Simulation summary

PBE+D3 predicts that Be2(BO3)(OH) (space group Pbca) has a unit-cell edge length a of 4.442 angstrom, a unit-cell edge length b of 9.778 angstrom and a lattice constant c of 12.093 angstrom. In experiments on it, a = 4.436, b = 9.654, c = 12.347 Å (diffraction, on the paper's own axes).

DFT (PBEsol) predicts that C15 ScIr2 (space group Fd-3m) has a unit-cell edge length a of 7.323 angstrom. When it is measured, a = 7.347 Å (C15).

PBE0 predicts that M'-YTaO4 (space group P2/c) has a unit-cell edge length a of 5.110 angstrom, a unit-cell edge length b of 5.473 angstrom, a lattice constant c of 5.292 angstrom and a β angle of 96.47 °. Measurements on it find a = 5.109, c = 5.296 Å (powder, synchrotron X-ray diffraction, on the paper's own axes).

LAK gives DyVO4 (space group I41/amd) a unit-cell edge length a of 7.158 angstrom and a lattice constant c of 6.337 angstrom. As measured, it has a = 7.09, c = 6.27 Å (ZrSiO4 type).

r²SCAN+D3 predicts that LiOH (space group P4/nmm) has a unit-cell edge length a of 3.486 angstrom and a lattice constant c of 4.116 angstrom. When it is measured, a = 3.56 Å (PbO type).

LAK predicts that CaZnOS (space group P63mc) has a unit-cell edge length a of 3.772 angstrom and a lattice constant c of 11.500 angstrom. In the lab, it shows a = 3.755 Å (hexagonal).

BLYP gives hauerite (MnS2) a unit-cell edge length a of 6.160 angstrom. In experiments on it, a = 6.101 Å (single crystal, single-crystal X-ray diffraction).

BLYP gives LuSi (space group Cmcm) a unit-cell edge length a of 4.213 angstrom, a unit-cell edge length b of 10.397 angstrom and a lattice constant c of 3.810 angstrom. Experiment gives LuSi (Cmcm) a = 4.15, c = 3.75 Å (on the paper's own axes).